Computed values

quartz (O2Si) in No. 154, (0001) surface plane, 7.3 Å film; revPBE (remark: doubtful: it includes the strain energy of another functional's geometry); surface energy per unit area 2.11 J/m²; vs experiment: O2Si (quartz, P3121): mean surface energy 0.78 J/m² (powder)
(11-20)-oriented AuS2Y surface in No. 156, 11.0 Å film; RPBE; electron affinity χ 3.20 eV
(1 0 0)-oriented AlCu surface in No. 12, 7.6 Å film; DFT-LDA; near-Fermi-level density of states (DOS, window half-width ≈ 0.2 eV) 0.426 states/eV per atom
C49 Si2Zr, under +1.2% of biaxial strain in the (001) plane; r²SCAN; near-Fermi-level density of states (DOS, window half-width ≈ 0.4 eV) 0.233 states/eV per atom
(11-20)-oriented AsCsF6 surface in No. 148, 3.7 Å film; HSE06@PBE; theoretical band gap E_g 8.35 eV
MgZn2Te3 in Cm, Al substituting for Mg (site 2 of 2), 25% Al; r²SCAN; unit cell dimension a 16.27 Å; length of lattice vector b 4.454 Å; cell length c 10.40 Å; avg. dopant–NN distance (4 neighbors) 2.674 Å; ΔV_atom/V_atom -0.443 %
wurtzite GaAs in P63mc, (11-20) surface, 10.1 Å film; PET-OMAD-S (machine-learned potential); surface energy per unit area 0.59 J/m²; vs experiment: GaAs (zinc-blende, F-43m): surface energy 0.86 J/m² ((110) face)
AgBiBr2CsI4K in No. 119; GGA-PBEsol; m_e* 0.22 mₑ
Mg2Pb2SSe3 in P1, neutral S vacancy (next to 3 Mg and 3 Pb), 32-atom cell, from the pure elements; DFT-LDA (remark: doubtful: it includes the strain energy of another functional's geometry); E_f 2.92 eV
AsGaInP, slab cut parallel to the (11-20) plane, about 8 Å thick (on the ordered crystal's own axes); r2SCAN+rVV10; ionization potential 5.45 eV
gamma-GaSe, two-dimensional crystal, 1 layer; vdW-DF-cx; theoretical band gap E_g 2.21 eV; vs experiment: GaSe (R3m): band gap 3.5 eV (film, doped, 1 layer, 77 K, Scanning tunnelling spectroscopy)
(1 0 0)-oriented HfSi2 surface in No. 70, 3.8 Å film; GGA-PBE (remark: doubtful: it includes the strain energy of another functional's geometry); surface energy per unit area 1.81 J/m²